DFT-PBE gives Ti5Nb2C3N4 [R3m] (at 8 GPa) an a-axis length of 3.032 angstrom, a c-axis length of 52.31 angstrom, a crystallographic density D_x of 6.188 g cm⁻³, an average nearest-neighbor distance of 2.133 angstrom, a shortest N nearest-neighbour distance of 2.092 angstrom and a first-shell N bond distance (max.) of 2.217 angstrom. DFT (LDA) predicts that ScY2Al2N5 [C2/m] has a volume per atom of 11.4 Å3/atom. DFT-r2SCAN gives rocksalt CaS an a-axis length of 5.705 angstrom, a crystallographic density D_x of 2.581 g cm⁻³ and an average nearest-neighbor distance of 2.852 angstrom. When it is measured, a = 5.68 Å (NaCl type, 298 K) and the density is 2.589 g/cm³ (oldhamite, calculated from X-ray cell). rev-vdW-DF2 predicts that Ge2STe [Cm, No. 8] (uniaxial strain ε = +2.4% along [100]) has an electron band mass of 0.18 mₑ. DFT-r2SCAN predicts that MoZr2N3 [P-3m1, No. 164] has a density of states N(E) averaged over approximately E_F ± 0.2 eV of 0.497 states/eV per atom. BLYP predicts that WTaAs2 [Pmm2, No. 25] (under uniaxial strain of -1.5% in the [001] direction, other dimensions fixed) has a density of states N(E) averaged over approximately E_F ± 0.2 eV of 0.394 states/eV per atom and an average electron speed at the Fermi level of 4.536 10⁵ m/s. DFT-r2SCAN predicts that Hf3Si3As8 [C2, No. 5] has a crystallographic density D_x of 6.487 g cm⁻³, an average nearest-neighbor distance of 2.448 angstrom, an a-axis length of 11.81 angstrom, a cell length b of 8.919 angstrom, a c-axis length of 7.884 angstrom and an angle between the a and c axes of the conventional cell of 131.3 deg. DFT-HSE06 gives wurtzite BP [P63mc] (+3% uniaxial strain along [11-20]) a theoretical band gap E_g of 1.35 eV. In the lab, unstrained BP (F-43m) shows a band gap of 2.1 eV. HSEsol gives Y2TaSbO8 [Cm] a theoretical minimum direct band gap of 5.160 eV. DFT-HSE06 predicts that CaH12O6Cl2 [P321, No. 150] has a theoretical minimum direct band gap of 6.679 eV. MACE-MPA-0 (machine-learned potential) gives CdPbSeTe [R3m, No. 160] (at 6 GPa) a volume per atom of 26.4 Å3/atom. PET-OMAD-S+D3(BJ) (machine-learned potential) predicts that 2H-SnS2 (-0.8% biaxial strain parallel to (0001)) has an energy difference ΔE with respect to the unstrained lattice of 1.229 meV atom⁻¹ and an average in-plane stress (tensile positive) of -1.151 GPa. GW (G₀W₀@PBE) gives Al2AsP [P3m1] (+3% biaxial strain in the (10-10) plane, other dimensions held) a theoretical minimum direct band gap of 2.244 eV. DFT-r2SCAN gives Ta10Ge3Si3 [Fmm2, No. 42] a first-shell Ta bond distance (max.) of 3.190 angstrom. DFT-PBEsol gives InCdHg4Sr2 [R-3m, No. 166] (uniaxial strain ε = +1.6% along [1-100]) a volume per atom of 25.4 Å3/atom. DFT-r2SCAN gives Pb2SnSiGe4 [Amm2, No. 38] (-1.5% biaxial strain parallel to (010)) a first-shell Sn bond distance (max.) of 2.657 angstrom and a relative change in the (010) interplanar spacing of 0.935 %. PET-OMat-S (machine-learned potential) gives Ni2PdTiSi4 [Pm, No. 6] a volume per atom of 13.9 Å3/atom. SCAN predicts that Fe2ReYSi2 [Cmmm, No. 65] (in the unit cell of YReRu2Si2) has a total magnetic moment per atom of 0.79 μ_B/atom. GFN1-xTB (tight binding) gives B5N2As3 [Imm2, No. 44] (at 12 GPa) a volume per atom of 9.5 Å3/atom. HSE06@PBE predicts that LuYSi2O7 [C2, No. 5] (-0.8% biaxial strain parallel to (001)) has a theoretical band gap E_g of 6.60 eV. SevenNet-l3i5 (machine-learned potential) gives SnNi2Pd [Fm-3m, No. 225] a formation enthalpy of -0.23 eV per atom. DFT-PBE gives B2 GaNi [Pm-3m, No. 221] a density of states N(E) averaged over approximately E_F ± 0.2 eV of 0.452 states/eV per atom, an average electron speed at the Fermi level of 6.749 10⁵ m/s, a polarization-averaged intraband plasma energy of 7.049 eV and a ρ_0λ averaged over transport directions of 7.210 10⁻¹⁶ Ω m². DFT-PBEsol predicts that NbTaLa2O8 [P2, No. 3] (uniaxial strain ε = -1% along [001]) has a hole effective mass (harmonic mean over directions) of 1.820 mₑ, an energy difference ΔE with respect to the unstrained lattice of 0.833 meV atom⁻¹ and a stress along the uniaxial loading direction (positive for tension) of -1.799 GPa. DFT-PBE predicts that greenockite (CdS) (remark: without LO-TO splitting) has a top zone-centre optical mode of 282 1/cm. Experiment gives CdS (F-43m) a highest zone-centre phonon of 246 cm⁻¹ (film, 4.1 nm, 100 K, in situ resonant Raman).